According to DFT (PBEsol), L12 SnNi3 (Pm-3m) has a theoretical density of 9.837 g/cm3, an average nearest-neighbor distance of 2.601 Å, a cell length a of 3.678 Å and an average bond length from Sn to its 12 closest atoms of 2.601 Å. In experiments on SnNi3 (Pm-3m), a = 3.735 Å (diffraction). At the DFT (r2SCAN) level, hexagonal MoWN2 (P-6m2, No. 187) (superlattice, 2/2 stacking) shows a theoretical density of 12.52 g/cm3, an average nearest-neighbor distance of 2.164 Å, a cell length a of 2.865 Å, a c-axis length of 11.49 Å, an average bond length from W to its 6 closest atoms of 2.171 Å and an average bond length from Mo to its 6 closest atoms of 2.211 Å. According to DFT (r2SCAN), tetragonal La2Rh4Si4ON (P4/nmm, No. 129) (superlattice, 2/2 stacking) has a theoretical density of 7.226 g/cm3, an average nearest-neighbor distance of 2.123 Å, a cell length a of 4.047 Å, a c-axis length of 23.34 Å, an average bond length from N to its 2 closest atoms of 1.726 Å and an average bond length from O to its 2 closest atoms of 1.750 Å. At the DFT (r2SCAN) level, hcp Sn shows a theoretical density of 7.298 g/cm3 and an average bond length from Sn to its 12 closest atoms of 3.368 Å. Experiment gives Sn (white, tetragonal, I41/amd) a density of 7.31 g/cm³ (298 K). At the DFT (r2SCAN) level, tetragonal TaNi3Ga2 (P4/mmm, No. 123) shows a theoretical density of 10.89 g/cm3, an average nearest-neighbor distance of 2.495 Å, a cell length a of 2.861 Å, a c-axis length of 9.244 Å and an average bond length from Ga to its 8 closest atoms of 2.469 Å. According to DFT (r2SCAN), monoclinic La2NiPtCu4 (Pc, No. 7) (superlattice, 2/2 stacking) has a theoretical density of 8.684 g/cm3, an average nearest-neighbor distance of 2.548 Å, a cell length a of 5.441 Å, a b-axis length of 8.446 Å, a c-axis length of 7.318 Å and a lattice parameter β (conventional cell) of 116.7 °. According to DFT (r2SCAN), monoclinic K2Au4AsP (Pc, No. 7) (superlattice, 2/2 stacking) has a theoretical density of 6.461 g/cm3, an average nearest-neighbor distance of 2.661 Å, a cell length a of 8.128 Å, a b-axis length of 8.097 Å, a c-axis length of 8.529 Å and a lattice parameter β (conventional cell) of 117.1 °. According to DFT (r2SCAN), orthorhombic ScInN2 (Pmn21, No. 31) (superlattice, 2/2 stacking) has a theoretical density of 5.174 g/cm3, an average nearest-neighbor distance of 2.117 Å, a cell length a of 3.508 Å, a b-axis length of 6.952 Å, a c-axis length of 4.943 Å and an average bond length from In to its 4 closest atoms of 2.172 Å. At the DFT (r2SCAN) level, Lu6InPbC2 (P4/mmm) (2 + 2 superlattice) shows a theoretical density of 10.72 g/cm3, an average nearest-neighbor distance of 2.569 Å, a cell length a of 4.765 Å, a c-axis length of 19.05 Å, an average bond length from Pb to its 12 closest atoms of 3.381 Å and an average bond length from In to its 12 closest atoms of 3.357 Å. According to DFT (PBEsol), MnFeNi4Si2 (P4/mmm) has a theoretical density of 7.687 g/cm3, an average nearest-neighbor distance of 2.459 Å, a cell length a of 3.575 Å, a c-axis length of 6.792 Å and an average bond length from Si to its 12 closest atoms of 2.486 Å. According to DFT (r2SCAN), rhombohedral NbVRu3Ge2 (R3m, No. 160) (superlattice, 1/1 stacking) has a theoretical density of 9.292 g/cm3, an average nearest-neighbor distance of 2.548 Å, a cell length a of 4.214 Å and a c-axis length of 20.65 Å. At the DFT (PBEsol) level, MnAsTe2 (P-3m1) (3 + 3 superlattice) shows a theoretical density of 6.837 g/cm3, an average nearest-neighbor distance of 2.808 Å, a cell length a of 3.953 Å, a c-axis length of 20.73 Å, an average bond length from As to its 6 closest atoms of 2.947 Å and an average bond length from Mn to its 6 closest atoms of 2.784 Å. According to DFT (r2SCAN), rhombohedral Ta2Nb2C3 (R3m, No. 160) (superlattice, 4/4 stacking) has a theoretical density of 11.18 g/cm3, an average nearest-neighbor distance of 2.200 Å, a cell length a of 3.144 Å, a c-axis length of 60.76 Å, an average bond length from Ta to its 3 closest atoms of 2.195 Å and an average bond length from Nb to its 3 closest atoms of 2.207 Å. According to DFT (r2SCAN), Na2TiAlTe4 (P-3m1) (1 + 1 superlattice) has a theoretical density of 4.875 g/cm3, an average nearest-neighbor distance of 2.919 Å, a cell length a of 4.072 Å, a c-axis length of 14.97 Å, an average bond length from Ti to its 6 closest atoms of 2.848 Å and an average bond length from Al to its 6 closest atoms of 2.816 Å. At the DFT (r2SCAN) level, monoclinic MgZnC3 (P2/c, No. 13) (superlattice, 2/2 stacking) shows a theoretical density of 3.412 g/cm3, an average nearest-neighbor distance of 1.649 Å, a cell length a of 5.753 Å, a b-axis length of 7.366 Å, a c-axis length of 6.358 Å and a lattice parameter β (conventional cell) of 114.7 °. According to hybrid DFT (HSE06), rhombohedral PbSnSe2 (R3m, No. 160) has a theoretical density of 6.789 g/cm3, an average nearest-neighbor distance of 2.880 Å, a cell length a of 4.204 Å, a c-axis length of 23.20 Å and an average bond length from Se to its 6 closest atoms of 3.119 Å. At the DFT (r2SCAN) level, monoclinic Pb3SeSI2 (P2/m, No. 10) (superlattice, 2/2 stacking) shows a theoretical density of 6.384 g/cm3, an average nearest-neighbor distance of 2.968 Å, a cell length a of 8.385 Å, a b-axis length of 4.350 Å, a c-axis length of 14.27 Å and a lattice parameter β (conventional cell) of 99.54 °. At the DFT (r2SCAN) level, monoclinic ZrCrV4C2 (C2/m, No. 12) (superlattice, 2/2 stacking) shows a theoretical density of 6.583 g/cm3, an average nearest-neighbor distance of 2.194 Å, a cell length a of 9.200 Å, a b-axis length of 3.011 Å, a c-axis length of 13.54 Å and a lattice parameter β (conventional cell) of 93.34 °. According to DFT (r2SCAN), tetragonal RuIn2 (P4/mmm, No. 123) has a theoretical density of 8.655 g/cm3, an average nearest-neighbor distance of 2.744 Å, a cell length a of 4.563 Å, a c-axis length of 3.047 Å and an average bond length from In to its 15 closest atoms of 3.478 Å. At the DFT (r2SCAN) level, NbMo5 (C2/m) shows a theoretical density of 9.912 g/cm3, an average nearest-neighbor distance of 2.728 Å, a cell length a of 10.04 Å, a b-axis length of 3.173 Å, a c-axis length of 6.351 Å and a lattice parameter β (conventional cell) of 108.4 °. According to DFT (r2SCAN), tetragonal CdHgTe2 (P4/nmm, No. 129) (superlattice, 2/2 stacking) has a theoretical density of 8.280 g/cm3, an average nearest-neighbor distance of 3.013 Å, a cell length a of 4.259 Å, a c-axis length of 12.56 Å, an average bond length from Cd to its 6 closest atoms of 3.018 Å and an average bond length from Hg to its 6 closest atoms of 3.093 Å. At the DFT (r2SCAN) level, tetragonal CaMgLa2Ga8 (P-4m2, No. 115) (superlattice, 1/1 stacking) shows a theoretical density of 5.968 g/cm3, an average nearest-neighbor distance of 2.896 Å, a cell length a of 5.677 Å, a c-axis length of 7.770 Å, an average bond length from Ca to its 16 closest atoms of 3.337 Å and an average bond length from Mg to its 16 closest atoms of 3.322 Å. According to DFT (r2SCAN), Cr4Fe2AlGa (Pmmm) (1 + 1 superlattice) has a theoretical density of 7.608 g/cm3, an average nearest-neighbor distance of 2.416 Å, a cell length a of 2.861 Å, a b-axis length of 3.888 Å, a c-axis length of 8.170 Å and an average bond length from Al to its 14 closest atoms of 2.619 Å. At the DFT (r2SCAN) level, orthorhombic AgAlSe2 (Pmn21, No. 31) shows a theoretical density of 4.893 g/cm3, an average nearest-neighbor distance of 2.403 Å, a cell length a of 4.049 Å, a b-axis length of 8.388 Å, a c-axis length of 5.851 Å and an average bond length from Al to its 4 closest atoms of 2.431 Å. In the lab, AgAlSe2 (chalcopyrite, I-42d) shows a density of 5.07 g/cm³ (X-ray). At the DFT (r2SCAN) level, 4H-ZnSe (P63mc, No. 186) shows a theoretical density of 5.271 g/cm3, an average nearest-neighbor distance of 2.452 Å, a cell length a of 4.002 Å, a c-axis length of 13.11 Å and an average bond length from Se to its 4 closest atoms of 2.453 Å. When ZnSe (F-43m) is measured, the density is 5.26 g/cm³ (300 K). At the DFT (r2SCAN) level, monoclinic TaVCo2Ni2Si6 (Pm, No. 6) (superlattice, 2/2 stacking) shows a theoretical density of 6.551 g/cm3, an average nearest-neighbor distance of 2.322 Å, a cell length a of 7.752 Å, a b-axis length of 3.820 Å, a c-axis length of 10.88 Å and a lattice parameter β (conventional cell) of 91.20 °. At the DFT (r2SCAN) level, tetragonal YCu2Ni2In (P-4m2, No. 115) (superlattice, 2/2 stacking) shows a theoretical density of 8.341 g/cm3, an average nearest-neighbor distance of 2.622 Å, a cell length a of 5.017 Å, a c-axis length of 7.091 Å, an average bond length from Ni to its 6 closest atoms of 2.497 Å and an average bond length from Cu to its 6 closest atoms of 2.519 Å. According to DFT (r2SCAN), trigonal NaLiSc2S4 (P3m1, No. 156) (superlattice, 2/2 stacking) has a theoretical density of 2.675 g/cm3, an average nearest-neighbor distance of 2.631 Å, a cell length a of 3.715 Å, a c-axis length of 25.78 Å, an average bond length from Na to its 6 closest atoms of 2.861 Å and an average bond length from Li to its 6 closest atoms of 2.704 Å. According to hybrid DFT (HSE06), Mg2ZnCdSSe3 (Cm) (2 + 2 superlattice) has a theoretical density of 4.080 g/cm3, an average nearest-neighbor distance of 2.486 Å, a cell length a of 15.29 Å, a b-axis length of 4.146 Å, a c-axis length of 14.42 Å and a lattice parameter β (conventional cell) of 118.1 °. At the DFT (r2SCAN) level, tetragonal Cd2HfAlPd4 (P4/nmm, No. 129) (superlattice, 2/2 stacking) shows a theoretical density of 10.80 g/cm3, an average nearest-neighbor distance of 2.749 Å, a cell length a of 4.484 Å, a c-axis length of 13.09 Å, an average bond length from Hf to its 8 closest atoms of 2.825 Å and an average bond length from Al to its 8 closest atoms of 2.729 Å. According to DFT (r2SCAN), tetragonal Hg2SnGeAs2P2 (P-4, No. 81) (superlattice, 2/2 stacking) has a theoretical density of 6.570 g/cm3, an average nearest-neighbor distance of 2.464 Å, a cell length a of 5.941 Å, a c-axis length of 11.52 Å, an average bond length from P to its 4 closest atoms of 2.511 Å and an average bond length from As to its 4 closest atoms of 2.591 Å. According to DFT (r2SCAN), tetragonal CuIn2AsS2 (I-4m2, No. 119) has a theoretical density of 5.080 g/cm3, an average nearest-neighbor distance of 2.446 Å, a cell length a of 4.102 Å, a c-axis length of 16.79 Å and an average bond length from Cu to its 4 closest atoms of 2.345 Å.